{"formula": "praseodymium cobalt boride PrCo2B2", "sg": "No. 139", "xc": "r²SCAN", "intraband plasma frequency Ωp [eV]": 4.1, "rms Fermi velocity √⟨v_F²⟩ [×10⁶ m/s]": 0.47, "logarithmic moment ωln of the Eliashberg function [meV]": 26, "α²F(ω)/ω-weighted RMS phonon energy [meV]": 39, "λ⟨ω²⟩ [meV²]": 470, "phonon energy ħω where cumulative λ(ω) reaches λ/2 [meV]": 23}
{"formula": "NiCu3", "sg": "Cmmm", "xc": "r²SCAN", "intraband plasma frequency Ωp [eV]": 6.0, "rms Fermi velocity √⟨v_F²⟩ [×10⁶ m/s]": 0.58, "logarithmic moment ωln of the Eliashberg function [meV]": 20, "α²F(ω)/ω-weighted RMS phonon energy [meV]": 23, "λ⟨ω²⟩ [meV²]": 48, "phonon energy ħω where cumulative λ(ω) reaches λ/2 [meV]": 22}
{"formula": "Ta8W", "sg": "I4/mmm", "xc": "PBEsol with spin–orbit coupling", "intraband plasma frequency Ωp [eV]": 7.0, "rms Fermi velocity √⟨v_F²⟩ [×10⁶ m/s]": 0.54, "logarithmic moment ωln of the Eliashberg function [meV]": 13, "α²F(ω)/ω-weighted RMS phonon energy [meV]": 15, "λ⟨ω²⟩ [meV²]": 160, "phonon energy ħω where cumulative λ(ω) reaches λ/2 [meV]": 14}
{"formula": "TiW7 intermetallic", "sg": "No. 123", "xc": "r²SCAN", "intraband plasma frequency Ωp [eV]": 6.1, "rms Fermi velocity √⟨v_F²⟩ [×10⁶ m/s]": 0.81, "logarithmic moment ωln of the Eliashberg function [meV]": 20, "α²F(ω)/ω-weighted RMS phonon energy [meV]": 23, "λ⟨ω²⟩ [meV²]": 88, "phonon energy ħω where cumulative λ(ω) reaches λ/2 [meV]": 20}
{"formula": "YMg2ZrAu4 intermetallic", "sg": "No. 123", "xc": "PBEsol with spin–orbit coupling", "a-axis plasma energy [eV]": 4.9, "plasma energy along the c axis [eV]": 4.9}
{"formula": "CaRhIn4 intermetallic", "sg": "No. 51", "xc": "r²SCAN", "a-axis plasma energy [eV]": 3.1, "plasma energy ħω_p in the b direction [eV]": 4.5, "plasma energy along the c axis [eV]": 3.3}
{"formula": "Zr2Ni7", "sg": "C2/m", "xc": "r²SCAN", "intraband plasma frequency Ωp [eV]": 3.3, "rms Fermi velocity √⟨v_F²⟩ [×10⁶ m/s]": 0.27, "logarithmic moment ωln of the Eliashberg function [meV]": 19, "α²F(ω)/ω-weighted RMS phonon energy [meV]": 22, "λ⟨ω²⟩ [meV²]": 100, "phonon energy ħω where cumulative λ(ω) reaches λ/2 [meV]": 19}
{"formula": "BaCu8As4", "sg": "I4/m", "xc": "PBEsol", "intraband plasma frequency Ωp [eV]": 3.4, "rms Fermi velocity √⟨v_F²⟩ [×10⁶ m/s]": 0.46, "logarithmic moment ωln of the Eliashberg function [meV]": 12, "α²F(ω)/ω-weighted RMS phonon energy [meV]": 15, "λ⟨ω²⟩ [meV²]": 74, "phonon energy ħω where cumulative λ(ω) reaches λ/2 [meV]": 12}
{"formula": "rock-salt HfN", "sg": "No. 225", "xc": "r²SCAN", "intraband plasma frequency Ωp [eV]": 9.3, "rms Fermi velocity √⟨v_F²⟩ [×10⁶ m/s]": 1.14, "N_↑(EF) + N_↓(EF) [per eV per atom]": 0.30, "λe-ph": 0.96, "transport electron-phonon coupling constant": 1.32, "phonon energy at which the cumulative transport electron-phonon coupling reaches half its total [meV]": 16, "expt.": "HfN (Fm-3m): plasma energy 8.01 eV (film, 295 K, Drude-Lorentz fit to published optical spectra)"}
{"formula": "Zr4CO", "sg": "No. 30", "xc": "r²SCAN", "intraband plasma frequency Ωp [eV]": 2.2, "rms Fermi velocity √⟨v_F²⟩ [×10⁶ m/s]": 0.22, "N_↑(EF) + N_↓(EF) [per eV per atom]": 0.62, "λe-ph": 0.64, "transport electron-phonon coupling constant": 0.66, "phonon energy at which the cumulative transport electron-phonon coupling reaches half its total [meV]": 19}
{"formula": "strontium palladium silicide SrPdSi3", "sg": "No. 107", "xc": "r²SCAN", "intraband plasma frequency Ωp [eV]": 5.3, "rms Fermi velocity √⟨v_F²⟩ [×10⁶ m/s]": 0.79, "logarithmic moment ωln of the Eliashberg function [meV]": 20, "α²F(ω)/ω-weighted RMS phonon energy [meV]": 25, "λ⟨ω²⟩ [meV²]": 350, "phonon energy ħω where cumulative λ(ω) reaches λ/2 [meV]": 19}
{"formula": "LaNi2In", "sg": "Pmma", "xc": "r²SCAN", "intraband plasma frequency Ωp [eV]": 3.6, "rms Fermi velocity √⟨v_F²⟩ [×10⁶ m/s]": 0.44, "N_↑(EF) + N_↓(EF) [per eV per atom]": 0.50, "λe-ph": 0.39, "transport electron-phonon coupling constant": 0.37, "phonon energy at which the cumulative transport electron-phonon coupling reaches half its total [meV]": 11}
{"formula": "ullmannite-type NiSbSe", "xc": "PBEsol with spin–orbit coupling", "intraband plasma frequency Ωp [eV]": 3.1, "rms Fermi velocity √⟨v_F²⟩ [×10⁶ m/s]": 0.37, "logarithmic moment ωln of the Eliashberg function [meV]": 16, "α²F(ω)/ω-weighted RMS phonon energy [meV]": 18, "λ⟨ω²⟩ [meV²]": 90, "phonon energy ħω where cumulative λ(ω) reaches λ/2 [meV]": 17}
{"formula": "Ca2Cu5Al5 intermetallic", "sg": "No. 47", "xc": "r²SCAN", "a-axis plasma energy [eV]": 5.7, "plasma energy ħω_p in the b direction [eV]": 4.9, "plasma energy along the c axis [eV]": 5.0}
{"formula": "SrZn11 intermetallic", "sg": "No. 141", "xc": "r²SCAN", "intraband plasma frequency Ωp [eV]": 4.2, "rms Fermi velocity √⟨v_F²⟩ [×10⁶ m/s]": 0.81, "logarithmic moment ωln of the Eliashberg function [meV]": 14, "α²F(ω)/ω-weighted RMS phonon energy [meV]": 16, "λ⟨ω²⟩ [meV²]": 64, "phonon energy ħω where cumulative λ(ω) reaches λ/2 [meV]": 14}
{"formula": "LaCrAsO", "sg": "No. 129", "xc": "PBEsol", "plasma energy ħω_p per spin [eV]": 1.8, "N(EF) per spin [per eV per atom]": 0.24, "λep in each spin channel": 0.53, "transport electron-phonon coupling constant for each spin channel": 0.52}
{"formula": "SmAuAl intermetallic", "sg": "No. 62", "xc": "r²SCAN", "a-axis plasma energy [eV]": 2.8, "plasma energy ħω_p in the b direction [eV]": 4.2, "plasma energy along the c axis [eV]": 3.0}
{"formula": "Mo5B2P", "sg": "No. 140", "xc": "r²SCAN", "intraband plasma frequency Ωp [eV]": 5.0, "rms Fermi velocity √⟨v_F²⟩ [×10⁶ m/s]": 0.45, "N_↑(EF) + N_↓(EF) [per eV per atom]": 0.60, "λe-ph": 1.06, "transport electron-phonon coupling constant": 1.09, "phonon energy at which the cumulative transport electron-phonon coupling reaches half its total [meV]": 19}
{"formula": "B33 HfNi", "xc": "r²SCAN", "a-axis plasma energy [eV]": 4.3, "plasma energy ħω_p in the b direction [eV]": 3.8, "plasma energy along the c axis [eV]": 3.5}
{"formula": "Pd2AgZn intermetallic", "sg": "No. 123", "xc": "r²SCAN", "a-axis plasma energy [eV]": 6.5, "plasma energy along the c axis [eV]": 6.7}
{"formula": "barium palladium antimonide BaPdSb2", "sg": "No. 63", "xc": "r²SCAN", "a-axis plasma energy [eV]": 3.7, "plasma energy ħω_p in the b direction [eV]": 2.0, "plasma energy along the c axis [eV]": 4.3}
{"formula": "calcium nickel arsenide CaNi4As3", "sg": "No. 123", "xc": "r²SCAN", "a-axis plasma energy [eV]": 4.8, "plasma energy along the c axis [eV]": 3.8}
{"formula": "Sc3RhGaAl2Ge2", "sg": "No. 38", "xc": "r²SCAN", "a-axis plasma energy [eV]": 2.9, "plasma energy ħω_p in the b direction [eV]": 2.7, "plasma energy along the c axis [eV]": 2.6}
{"formula": "BaNiGe", "sg": "Pnma", "xc": "r²SCAN", "intraband plasma frequency Ωp [eV]": 1.9, "rms Fermi velocity √⟨v_F²⟩ [×10⁶ m/s]": 0.21, "N_↑(EF) + N_↓(EF) [per eV per atom]": 0.75, "λe-ph": 0.52, "transport electron-phonon coupling constant": 0.45, "phonon energy at which the cumulative transport electron-phonon coupling reaches half its total [meV]": 11}
{"formula": "L21 TmCu2In", "xc": "r²SCAN", "intraband plasma frequency Ωp [eV]": 5.2, "rms Fermi velocity √⟨v_F²⟩ [×10⁶ m/s]": 0.72, "N_↑(EF) + N_↓(EF) [per eV per atom]": 0.35, "λe-ph": 0.35, "transport electron-phonon coupling constant": 0.37, "phonon energy at which the cumulative transport electron-phonon coupling reaches half its total [meV]": 10}
{"formula": "Ti2InN", "sg": "P63/mmc", "xc": "r²SCAN", "a-axis plasma energy [eV]": 3.4, "plasma energy along the c axis [eV]": 3.4}
{"formula": "CaPtIn2 intermetallic", "sg": "No. 63", "xc": "r²SCAN", "intraband plasma frequency Ωp [eV]": 4.9, "rms Fermi velocity √⟨v_F²⟩ [×10⁶ m/s]": 0.73, "logarithmic moment ωln of the Eliashberg function [meV]": 11, "α²F(ω)/ω-weighted RMS phonon energy [meV]": 13, "λ⟨ω²⟩ [meV²]": 54, "phonon energy ħω where cumulative λ(ω) reaches λ/2 [meV]": 12}
{"formula": "CaBe2Ge2-type NdNi2As2", "xc": "r²SCAN", "intraband plasma frequency Ωp [eV]": 3.9, "rms Fermi velocity √⟨v_F²⟩ [×10⁶ m/s]": 0.55, "N_↑(EF) + N_↓(EF) [per eV per atom]": 0.33, "λe-ph": 0.50, "transport electron-phonon coupling constant": 0.49, "phonon energy at which the cumulative transport electron-phonon coupling reaches half its total [meV]": 9.5}
{"formula": "Li2CdSn intermetallic", "sg": "No. 225", "xc": "r²SCAN", "intraband plasma frequency Ωp [eV]": 6.5, "rms Fermi velocity √⟨v_F²⟩ [×10⁶ m/s]": 1.04, "N_↑(EF) + N_↓(EF) [per eV per atom]": 0.28, "λe-ph": 0.90, "transport electron-phonon coupling constant": 1.00, "phonon energy at which the cumulative transport electron-phonon coupling reaches half its total [meV]": 5.3}
{"formula": "Pt2Al3", "sg": "P-3m1", "xc": "PBEsol with spin–orbit coupling", "a-axis plasma energy [eV]": 5.7, "plasma energy along the c axis [eV]": 3.9}
{"formula": "Ba2IrCu intermetallic", "sg": "No. 160", "xc": "PBEsol with spin–orbit coupling", "intraband plasma frequency Ωp [eV]": 1.9, "rms Fermi velocity √⟨v_F²⟩ [×10⁶ m/s]": 0.37, "N_↑(EF) + N_↓(EF) [per eV per atom]": 0.34, "λe-ph": 0.09, "transport electron-phonon coupling constant": 0.09, "phonon energy at which the cumulative transport electron-phonon coupling reaches half its total [meV]": 8.7}
{"formula": "Sc2Ni2Sn intermetallic", "sg": "No. 127", "xc": "PBEsol with spin–orbit coupling", "intraband plasma frequency Ωp [eV]": 4.3, "rms Fermi velocity √⟨v_F²⟩ [×10⁶ m/s]": 0.40, "N_↑(EF) + N_↓(EF) [per eV per atom]": 0.73, "λe-ph": 0.40, "transport electron-phonon coupling constant": 0.43, "phonon energy at which the cumulative transport electron-phonon coupling reaches half its total [meV]": 16}